{"compound": "monoclinic MgSn2F6", "space_group": "P2_1/c", "method": "HSE06 hybrid DFT", "computed band gap [eV]": 4.79}
{"compound": "tetragonal Na2AgBr3", "space_group": "P4/nmm", "method": "HSE06 hybrid DFT", "computed band gap [eV]": 3.05}
{"compound": "CsCl-type caesium iodide", "lab value": "band gap = 6.2 eV", "method": "G0W0 with spin-orbit coupling", "computed band gap [eV]": 6.09}
{"compound": "RbKCu2F6", "space_group": "I422", "method": "r2SCAN meta-GGA", "computed band gap [eV]": 1.40}
{"compound": "tetragonal LiMnP", "space_group": "P4/nmm", "method": "HSE06 hybrid DFT", "computed band gap [eV]": 1.34}
{"compound": "Ra3As2S8", "space_group": "C2/c", "method": "G0W0 with spin-orbit coupling", "computed band gap [eV]": 3.15}
{"compound": "orthorhombic PbTeS3", "space_group": "Pnma", "method": "HSE06 hybrid DFT", "computed band gap [eV]": 0.96}
{"compound": "monoclinic CaY2ZrO6", "space_group": "P2_1", "method": "HSE06 hybrid DFT", "computed band gap [eV]": 6.31}
{"compound": "monoclinic LiCuCl2", "space_group": "C2/m", "method": "HSE06 hybrid DFT", "computed band gap [eV]": 4.62}
{"compound": "tetragonal RbO4", "space_group": "I-42m", "method": "r2SCAN meta-GGA", "computed band gap [eV]": 0.00}
{"compound": "Cs2LaLuO4", "space_group": "P-3m1", "method": "r2SCAN+rVV10", "computed band gap [eV]": 3.22}
{"compound": "tetragonal Sr3Zn2O4I2", "space_group": "I4/mmm", "method": "HSE06 hybrid DFT", "computed band gap [eV]": 1.90}